Computed values

| Compound | Symmetry | Method | Result | expt. |
|---|---|---|---|---|
| TaPd5P | P4/mmm | r2SCAN | spectral reflectance R(λ) at 450 nm 49 %; spectral reflectance R(λ) at 550 nm 56 %; spectral reflectance R(λ) at 633 nm 61 %; spectral reflectance R(λ) at 650 nm 60 % | - |
| HfCu2Au2 | R-3m | r2SCAN | imaginary part of the interband dielectric function at 0.5 eV 27; imaginary part of the interband dielectric function at 0.75 eV 26; imaginary part of the interband dielectric function at 1 eV 22; imaginary part of the interband dielectric function at 1.25 eV 18; imaginary part of the interband dielectric function at 1.5 eV 13; imaginary part of the interband dielectric function at 2 eV 15 | - |
| LiMnO4 | Cmcm | r2SCAN | conduction-band effective mass 1.70 m_0 | - |
| In2ZrI4Cl2 | C2/m | r2SCAN+rVV10 | In 5s electron count per atom (filled states) 2.0; normalized first moment of the occupied In 5s projected density of states about the VBM -2.47 eV; In 5p electron count per atom (filled states) 0.9; Zr 4d electron count per atom (filled states) 2.6; I 5p electron count per atom (filled states) 5.2; normalized first moment of the occupied I 5p projected density of states about the VBM -1.73 eV | - |
| HfWZn4 | F-43m | r2SCAN | total DOS at the Fermi energy calculated with SOC 0.43 per eV per atom; atomisation energy per atom including spin-orbit effects 3.37 eV per atom | - |
| La3Co2Ga2 | Immm | r2SCAN+SOC | magnetic anisotropy constant K 0.22 MJ/m³; MAE 0.11 meV per magnetic atom | - |
| SrZnOS | P63mc | r2SCAN | average Bader charge of Sr 1.57 e; average Bader charge of Zn 1.02 e; average Bader charge of O -1.42 e; average Bader charge of S -1.18 e | - |
| TiTaIn2 | P4/mmm | r2SCAN | ΔH_f -0.07 eV per atom | - |
| Sr3Ga2O6 | I4/mmm | r2SCAN shifted to the HSE06 gap | ordinary refractive index at 589 nm 1.94; real part of the refractive index for E ∥ c at 589 nm 1.89 | - |
| Sr6CuRu2O12 | C2/m | r2SCAN+U | average Bader volume of Sr 16.5 Å³; average Bader volume of Cu 8.2 Å³; average Bader volume of Ru 9.4 Å³; average Bader volume of O 13.7 Å³ | - |
| Ca2Pt2In3Ge | Cm | r2SCAN | hyperbolic spectral bandwidth Δ(ħω) 0.00 eV; mean imaginary part of the interband dielectric function from 800 to 2500 nm 29 | - |
| Cs6PtCl2 | Pnnm | r2SCAN+rVV10 | V_zz(Cl) -0.16 ×10²¹ V/m²; EFG asymmetry parameter η at the Cl site 0.30; Cl quadrupolar coupling constant C_Q (absolute value) 0.324 MHz; highest zero-field quadrupole resonance frequency of the Cl nuclei 0.164 MHz | - |
| CaCoB | P4/nmm | r2SCAN+rVV10 | Co quadrupolar coupling constant C_Q (absolute value) 29.7 MHz; highest zero-field quadrupole resonance frequency of the Co nuclei 6.37 MHz; V_zz(B) 0.91 ×10²¹ V/m²; EFG asymmetry parameter η at the B site 0.00; B quadrupolar coupling constant C_Q (absolute value) 0.894 MHz; highest zero-field quadrupole resonance frequency of the B nuclei 0.447 MHz | - |
| YAg5Te4 | Immm | r2SCAN+rVV10 | E_above_hull 90 meV atom⁻¹; cohesive energy (E_coh) 3.41 eV per atom; theoretical density 6.92 g cm⁻³; formation energy E_f calculated with spin–orbit coupling (SOC) -0.384 eV per atom | - |
| CaAu4Bi | F-43m | r2SCAN | N(E_F) 0.37 per eV per atom | - |
| HfPd6Au | P4/mmm | r2SCAN | mean imaginary part of the interband dielectric function from 800 to 2500 nm 35 | - |
| K4V(CN)6 | P21/c | r2SCAN | E_VBM − E_VBM(opposite spin) 0.01 eV; width of the fully spin-polarized energy window above the CBM 0.08 eV | - |
| C7H9Cl4Hg2NO | P-1 | r2SCAN+rVV10 | elastic constant C11 22.3 GPa; elastic constant C12 13.8 GPa; elastic constant C13 11.1 GPa; elastic constant C22 29.8 GPa; elastic constant C23 12.1 GPa; elastic constant C33 23.3 GPa | - |
| Ag4Cu6F19 | I23 | r2SCAN | magnetization M 0.00 μB per atom | - |
| AgMg2Nb2O8 | P-1 | r2SCAN | average Bader charge of Ag 1.15 e; average Bader charge of Mg 1.76 e; average Bader charge of Nb 2.83 e; average Bader charge of O -1.29 e | - |
| PbBi2O6 | P42/mnm | r2SCAN | imaginary part of the interband dielectric function at 3 eV 2.4; imaginary part of the interband dielectric function at 5 eV 3.4 | - |
| C30H30N4O8 | P-1 | r2SCAN+rVV10 | conduction-band effective mass 4.20 m_0 | - |
| CuCoSe4 | P21/c | r2SCAN | average Bader volume of Cu 12.1 Å³; average Bader volume of Co 10.9 Å³; average Bader volume of Se 21.1 Å³ | - |
| Sc6SnGe2S3 | C2/m | r2SCAN | mean imaginary part of the interband dielectric function from 800 to 2500 nm 18 | - |
| ordered Sr0.8Ca0.2Au | P4/mmm | r2SCAN | imaginary part of the interband dielectric function at 0.5 eV 11; imaginary part of the interband dielectric function at 0.75 eV 5.5; imaginary part of the interband dielectric function at 1 eV 4.5; imaginary part of the interband dielectric function at 1.25 eV 4.5; imaginary part of the interband dielectric function at 1.5 eV 4.4; imaginary part of the interband dielectric function at 2 eV 4.1 | - |
| MnSi3P3 | P21 | HSE06 | calculated bandgap energy 0.65 eV | - |
| NpIBrF | R3m | r2SCAN+rVV10 | ΔH_f -2.56 eV per atom | - |
| La2AuGaTe5 | Cmc21 | r2SCAN+rVV10 | Ga–Te nearest-neighbor distance 2.63 Å; Au–Te nearest-neighbor distance 2.66 Å; La–Te nearest-neighbor distance 3.21 Å | - |
| K2Zr3OF12 | R-3m | r2SCAN | cell volume per atom 13.6 Å³/atom | volume = 13.69 Å³/atom (diffraction) |
| ordered Zr0.25Ti0.75 | Pmm2 | r2SCAN | ΔH_f 0.07 eV per atom | - |
| Sc3Ni3Zn8 | Immm | r2SCAN | absorption cross section per particle volume (C_abs/V) for a small sphere immersed in water, 400 to 700 nm 21 μm²/μm³; absorption cross section per particle volume (C_abs/V) for a small sphere immersed in water, 700 to 1350 nm 4.1 μm²/μm³ | - |
| C4H6N8O4 | Fdd2 | r2SCAN+rVV10 | E_above_hull 432 meV atom⁻¹; cohesive energy (E_coh) 4.45 eV per atom; theoretical density 1.94 g cm⁻³ | - |